Simulation summary

rVV10 run on MgMoO4 (space group #15), two-dimensional (2D) nanosheet, 1 ML finished: ionization energy = 8.09 eV
TASK run on WSSe (space group #51), two-dimensional (2D) nanosheet, 1 ML finished: ionization energy = 5.44 eV
HSE06+D3 run on ZrGeSeTe3 (space group Cmc21), sheet, 2 layers finished: ionization energy = 5.11 eV
DFT-LDA run on K2PbSn2Se4 (space group #12), (010) slab, 8.3 Å thick layer finished: ionization energy = 3.91 eV
LAK run on ZnTe, (110) slab, 4.3 Å thick layer finished: ionization energy = 5.52 eV; vs measured: ionisation energy 5.75 eV ((110) face)
r²SCAN run on ordered Sn0.5Ge0.25Si0.25 (space group #11), (001) slab, H-passivated thin film, t = 20.9 Å finished: ionization energy = 4.52 eV
HSE run on K2LiScCl6 (space group #87), (100) slab, 13.8 Å thick layer finished: ionization energy = 7.89 eV
r²SCAN run on BaGd2PdO5 (space group #127), (101) slab, 8.7 Å thick layer finished: ionization energy = 4.15 eV
HSE03+SOC run on CsKZnSn (space group #40), (010) slab, 12.3 Å thick layer finished: ionization energy = 2.32 eV
GGA-PBEsol run on Sr2CuO2Br (space group #166), (11-20) slab, 8.0 Å thick layer finished: ionization energy = 3.24 eV
HSE06+D3 run on As2O3 (space group C2), sheet, 1 layer finished: ionization energy = 6.76 eV
HISS run on In2SSe2, Te substituting for Se (site 1 of 2) in a sheet, 1 in 8 finished: ionization energy = 6.62 eV
r²SCAN run on AgCd2GaO4 (space group #121), (100) slab, 12.8 Å thick layer finished: ionization energy = 6.76 eV
r²SCAN run on Cd3HgTe4 (space group P3m1), (11-20) surface, 6.9 Å film finished: ionization energy = 5.61 eV
r2SCAN+D3(BJ) run on YHOSe (space group #11), (010) slab, 9.9 Å thick layer finished: ionization energy = 5.03 eV
HSEsol run on Ba2HfOS3 (space group #71), (010) slab, 5.0 Å thick layer finished: ionization energy = 5.33 eV
rVV10 run on FrICl2 (space group R-3m), (11-20) surface, 9.5 Å film finished: ionization energy = 5.87 eV
HSE06@PBE run on Ba2YNbO6 (space group Fm-3m), (110) surface, 5.9 Å film finished: ionization energy = 6.16 eV
GGA-PBEsol run on In2Ga3As2Sb3 (space group #44), (100) slab, 4.3 Å thick layer finished: ionization energy = 4.71 eV
mBEEF run on NaAlPo2 (space group #140), (101) slab, 10.7 Å thick layer finished: ionization energy = 5.07 eV
r2SCAN+rVV10 run on BaYAgSe3 (space group #63), (110) slab, 8.1 Å thick layer finished: ionization energy = 4.90 eV
HSE run on γ-MnO2 (space group #12), (001) slab, 15.0 Å thick layer (remark: not the ground state) finished: ionization energy = 8.49 eV
DFT-LDA run on InAlAsSb (space group Pmn21), (100) surface, 6.5 Å film finished: ionization energy = 5.37 eV
HSEsol run on ordered MgS0.2Te0.8 (space group #119), (100) slab, 6.7 Å thick layer (remark: doubtful: the cells may differ in a second way, such as a distortion that only some of them made, so their differences needn't come from the stated change) finished: ionization energy = 6.05 eV
sX-LDA run on PbCd2STe2 (space group #156), (11-20) slab, 4.7 Å thick layer finished: ionization energy = 5.75 eV
r²SCAN run on Ba2CdB2O6, slab model of the (100) surface, t ≈ 8 Å, outermost Ba atoms replaced with Pb finished: ionization energy = 5.67 eV
HISS+SOC run on SnGeBi2Se5 (space group #8), (010) slab, 11.6 Å thick layer finished: ionization energy = 5.22 eV
HSE run on BaSrCdAs2 (space group #36), (100) slab, 9.0 Å thick layer finished: ionization energy = 3.89 eV
TASK run on MgBe2N2 (space group P-3m1), (10-11) surface, 13.6 Å film finished: ionization energy = 3.72 eV
GGA-PBEsol run on In2Al3P3As2 (space group #8), (010) slab, 4.0 Å thick layer finished: ionization energy = 5.60 eV
HISS run on ordered Mg0.5Zn0.5Te, slab model of the (110) surface, t ≈ 11 Å, outermost Te atoms replaced with S finished: ionization energy = 6.20 eV
SCAN+rVV10 run on Bi3InS6 (space group P21/m), (010) surface, 8.0 Å film finished: ionization energy = 5.75 eV